formula  symmetry  system  theory  remark  result  experimental value
Sc3InAl2N6  P-3m1  cell parameters taken from Sc3GaAl2N6  DD-RSH-CAM  -  calculated minimum direct band gap 3.694 eV  -
EuPd2Pt2Ag  Imm2  -  DFT-HSE06  -  total magnetic moment per atom 1.13 Bohr magnetons per atom  -
MgAu2F8  C2/m  -  r2SCAN+rVV10+SOC  -  atomic volume 13.4 A^3/atom  MgAu2F8 (P21/c): volume 14.02 Å³/atom (diffraction)
ZrAuZn4  P6/mmm  -  SevenNet-0 (machine-learned potential)  without LO-TO splitting  highest Γ-point phonon frequency 201 1/cm  -
CoNiGa2  P4/mmm  -  DFT-r2SCAN  -  atomic volume 11.9 A^3/atom  -
Ge4SSeTe2  R3m  biaxial ε∥ = -1.5%, (0001) plane  DFT-PBEsol  -  strain energy 3.661 meV per atom; direction-averaged in-plane stress σip (positive for tension) -1.702 GPa  -
Mo6Sn2O  Fm-3m  -  DFT-r2SCAN  -  mass density 9.813 g cm⁻³; nearest-neighbor distance averaged over all atoms 2.372 Å; a-axis length 8.248 Å; mean first-shell distance ⟨R⟩ for the Mo site 2.216 Å  -
V3Se2  I4/mmm  -  r2SCAN+D3(BJ)  -  density of states within about 0.2 eV of the Fermi energy 0.622 states/eV per atom; Voigt–Reuss–Hill shear modulus 47.07 GPa; E_VRH 118.0 GPa; C11 284.0 GPa; C12 77.83 GPa; C13 18.10 GPa  -
Na2MnSnSe4  I-4  -  DFT-r2SCAN  -  bulk modulus 25 GPa  -
In2B2P3Sb  R3m  -  DFT-HSE06  doubtful  calculated minimum direct band gap 0.362 eV  -
VZrPtS6  P3m1  cell parameters taken from HfZrPtS6  rVV10  -  total magnetic moment per atom 0.12 Bohr magnetons per atom  -
Zr2Ag3Ge  Pmm2  cell parameters taken from Zr2Zn3Ge  DFT-r2SCAN  -  lowest zone-center optical phonon frequency (negative if imaginary) -28.75 1/cm  -